CsAg2RhF6 (cesium silver rhodium fluoride) (R-3), -0.8% uniaxial strain along [11-20]
functional: r2SCAN
lattice constant c: 14.99 Å
density: 5.323 g/cm³
mean distance to the nearest neighbour: 2.152 Å
shortest distance from Ag to its first shell of neighbours: 2.328 Å
longest distance from Ag to its first shell of neighbours: 2.628 Å
mean transverse strain: 0.368 %

phase III KNO3, +0.5% biaxial strain in the (10-10) plane
functional: r2SCAN
lattice constant c: 8.735 Å
density: 2.235 g/cm³
mean distance to the nearest neighbour: 1.565 Å
shortest distance from O to its first shell of neighbours: 1.261 Å
longest distance from O to its first shell of neighbours: 1.262 Å
strain normal to the (10-10) plane: -0.377 %
experiment: unstrained KNO3 (R3m): a = 5.433, c = 8.825 Å (123 K, diffraction); unstrained KNO3 (α, orthorhombic, G0_2, Pnma): density 2.109 g/cm³

rhombohedral Al4C3 (R-3m), -1.2% uniaxial strain along [11-20]
functional: r2SCAN
lattice constant c: 24.95 Å
density: 3.009 g/cm³
mean distance to the nearest neighbour: 1.957 Å
shortest distance from Al to its first shell of neighbours: 1.914 Å
longest distance from Al to its first shell of neighbours: 2.182 Å
mean transverse strain: 0.257 %
experiment: unstrained Al4C3 (D71, R-3m): density 2.95 g/cm³; unstrained Al4C3 (D7_1 type, R-3m): a = 3.33, c = 24.98 Å

Ga3In2Bi5 (I-4m2), +0.8% biaxial strain in the (100) plane
functional: r2SCAN
lattice constant c: 32.88 Å
density: 7.049 g/cm³
mean distance to the nearest neighbour: 2.805 Å
shortest distance from Ga to its first shell of neighbours: 2.775 Å
longest distance from Ga to its first shell of neighbours: 2.791 Å
strain normal to the (100) plane: -0.617 %

intermetallic Mg2Y3Sc (P4/mmm), +3% uniaxial strain along [100]
functional: r2SCAN
lattice constant c: 11.93 Å
density: 3.506 g/cm³
mean distance to the nearest neighbour: 3.324 Å
shortest distance from Y to its first shell of neighbours: 3.315 Å
longest distance from Y to its first shell of neighbours: 4.070 Å
mean transverse strain: -1.161 %

HgN2 (mercury nitride) (C2/m)
functional: PBEsol
remark: doubtful
lattice constant c: 7.491 Å

ordered Ga0.2Al0.8P (I-4), +0.5% biaxial strain in the (110) plane
functional: r2SCAN
lattice constant c: 5.501 Å
density: 2.676 g/cm³
mean distance to the nearest neighbour: 2.373 Å
shortest distance from P to its first shell of neighbours: 2.372 Å
longest distance from P to its first shell of neighbours: 2.378 Å
strain normal to the (110) plane: -0.377 %

ordered Ga0.25Al0.75N (R-3m), -0.75% uniaxial strain along [1-100]
functional: r2SCAN
lattice constant c: 28.33 Å
density: 5.064 g/cm³
mean distance to the nearest neighbour: 2.020 Å
shortest distance from Al to its first shell of neighbours: 2.009 Å
longest distance from Al to its first shell of neighbours: 2.035 Å
mean transverse strain: 0.130 %

Y2BiO2 (yttrium bismuth oxide) (I4/mmm), +1.2% biaxial strain in the (100) plane
functional: r2SCAN
lattice constant c: 13.65 Å
density: 6.804 g/cm³
mean distance to the nearest neighbour: 2.490 Å
shortest distance from Y to its first shell of neighbours: 2.218 Å
longest distance from Y to its first shell of neighbours: 2.239 Å
strain normal to the (100) plane: -1.152 %
experiment: unstrained Y2BiO2 (ThCr2Si2 type, I4/mmm): a = 3.874, c = 13.262 Å (polycrystal, post-oxidized with Y2O3, excess O incorporated, powder XRD Rietveld)

SrAg2PbCl6 (strontium silver lead chloride) (R-3), +1.5% uniaxial strain along [1-100]
functional: HSE06
lattice constant c: 20.16 Å
density: 3.983 g/cm³
mean distance to the nearest neighbour: 2.707 Å
shortest distance from Cl to its first shell of neighbours: 2.649 Å
longest distance from Cl to its first shell of neighbours: 3.099 Å
mean transverse strain: -0.614 %

Hg2Mg2Se3Te (P-4m2), +0.8% biaxial strain in the (100) plane
functional: HSE06
lattice constant c: 12.23 Å
density: 5.731 g/cm³
mean distance to the nearest neighbour: 2.651 Å
shortest distance from Hg to its first shell of neighbours: 2.694 Å
longest distance from Hg to its first shell of neighbours: 2.809 Å
strain normal to the (100) plane: -0.706 %

cadmoselite (CdSe), +2% biaxial strain in the (10-10) plane
functional: HSE06
lattice constant c: 7.230 Å
density: 5.376 g/cm³
mean distance to the nearest neighbour: 2.666 Å
shortest distance from Cd to its first shell of neighbours: 2.666 Å
longest distance from Cd to its first shell of neighbours: 2.691 Å
strain normal to the (10-10) plane: -2.058 %
experiment: unstrained CdSe (cadmoselite, wurtzite type, P63mc): density 5.66 g/cm³ (X-ray density); unstrained CdSe (hexagonal, P63mc): a = 4.309, c = 7.021 Å

rhombohedral Ca3SiO5, -3.6% biaxial strain in the (10-10) plane
functional: PBEsol
lattice constant c: 24.16 Å
density: 3.273 g/cm³
mean distance to the nearest neighbour: 1.916 Å
shortest distance from Ca to its first shell of neighbours: 2.241 Å
longest distance from Ca to its first shell of neighbours: 2.536 Å
strain normal to the (10-10) plane: 2.816 %
experiment: unstrained Ca3SiO5 (hatrurite, R3m): a = 7.15, c = 25.56 Å, density 3.02 g/cm³ (X-ray density)

NaCdPO4 (I-4), +1.5% biaxial strain in the (100) plane
functional: r2SCAN
lattice constant c: 7.739 Å
density: 3.501 g/cm³
mean distance to the nearest neighbour: 1.744 Å
shortest distance from Na to its first shell of neighbours: 2.297 Å
longest distance from Na to its first shell of neighbours: 2.312 Å
strain normal to the (100) plane: -1.652 %

Tl2PdO2 (thallium palladium oxide) (Cmc2_1)
functional: r2SCAN
remark: doubtful
lattice constant c: 12.14 Å

GeSi6C (R3m), +2.4% uniaxial strain along [1-100]
functional: r2SCAN
lattice constant c: 36.37 Å
density: 2.856 g/cm³
mean distance to the nearest neighbour: 2.197 Å
shortest distance from C to its first shell of neighbours: 1.898 Å
longest distance from C to its first shell of neighbours: 1.898 Å
mean transverse strain: -0.478 %